Computed values

crystal  space group  system  method  remark  maximum zone-center phonon frequency (no LO-TO splitting) [cm-1]  experiment
BaAuZnGa2 intermetallic  I-4m2  -  PET-MAD-S 1.6 (machine-learned potential)  without LO-TO splitting  163  -
Pt5Pd intermetallic  Cmmm  -  MACE-MPA-0 (machine-learned potential)  without LO-TO splitting  189  -
WPd4 intermetallic  R-3m  -  r2SCAN  without LO-TO splitting  217  -
Li2RaGeSe4  I-42m  -0.8% biaxial strain in the (001) plane  PET-MAD-S 1.6 (machine-learned potential)  without LO-TO splitting  284  -
Al8NP7  P-4m2  -  GFN1-xTB (tight binding)  without LO-TO splitting  408  -
scheelite-type YVO4  I41/a  -  PBEsol  without LO-TO splitting  830  highest zone-centre phonon = 829 cm⁻¹ (Raman)
Sn3S2Se4  P-3m1  +4.5% (0001) biaxial strain, out-of-plane dimension fixed  LDA  without LO-TO splitting  280  -
BeIn2SnAs2P2  C2  at 2 GPa  PBEsol  without LO-TO splitting  571  -
magnesium indium phosphide (MgIn2P2)  R-3m  -  PET-OMat-S (machine-learned potential)  without LO-TO splitting  265  -
tin hafnium fluoride (SnHfF6)  Fm-3m  -  PET-MAD-S 1.6 (machine-learned potential)  without LO-TO splitting  619  -
rhenium silver fluoride (ReAgF6)  R-3  -  MACE-MPA-0 (machine-learned potential)  without LO-TO splitting  605  -
GaAlAsSb  Pmc21  -  PET-OMAD-S (machine-learned potential)  without LO-TO splitting  340  -
TeBr3  Cm  at 0.5 GPa  HSE06+D3  without LO-TO splitting  238  -
In6NP5  P3m1  -  PBEsol  without LO-TO splitting  492  -
Co2TaSi2  I4/mmm  -  PBEsol  without LO-TO splitting  578  -
Rb2AsOF5  I4mm  (110) in-plane biaxial strain of -0.5%  PBEsol  without LO-TO splitting  847  -
Zr5Co intermetallic  P4/mmm  strained +3% in shear between [100] and [001]  HSE06  without LO-TO splitting  212  -
Mn2CoZn intermetallic  P4mm  at 10 GPa  HSE06  doubtful; without LO-TO splitting  280  -
indium gallium aluminum antimonide (In2Ga2AlSb5)  Imm2  -  PET-OMAD-S (machine-learned potential)  without LO-TO splitting  301  -
cesium lithium magnesium telluride (CsLiMgTe2)  I-4m2  -  PBEsol  without LO-TO splitting  311  -
Cu2HgSiSSe3  Cm  -  PBEsol  without LO-TO splitting  454  -
Rh3AgGa2 intermetallic  P2/m  -  SevenNet-l3i5 (machine-learned potential)  without LO-TO splitting  237  -
hexagonal Pd2Ge  -  (0001) in-plane biaxial strain of +1%  PBEsol  without LO-TO splitting  236  -
Heusler HfRu2Sn  -  -  PBEsol  without LO-TO splitting  220  -
InAl3P2Sb2  P-4m2  -  HSE06  without LO-TO splitting  396  -
IrNiCu intermetallic  I4mm  -  PBEsol  without LO-TO splitting  267  -
C15 TaCo2  Fd-3m  -  EAM (force field)  without LO-TO splitting  424  -
Ca6Se3TeS2  C2/m  -  r2SCAN  without LO-TO splitting  252  -
Li2GeSSe2  Cmc21  -  r2SCAN  without LO-TO splitting  353  -
cesium tin lead antimonide (Cs4Sn3PbSb4)  P3m1  (10-10) in-plane biaxial strain of -1.6%  HSE06  without LO-TO splitting  167  -
scheelite-type BaMoO4  I41/a  -  PBEsol  without LO-TO splitting  886  highest zone-centre phonon = 892 cm⁻¹ (spontaneous Raman)
cubic diamond (C)  -  (110) in-plane biaxial strain of -1.5%  PBEsol  without LO-TO splitting  1363  unstrained C (diamond, Fd-3m): highest zone-centre phonon = 1332 cm⁻¹ (single crystal, T2g, Raman)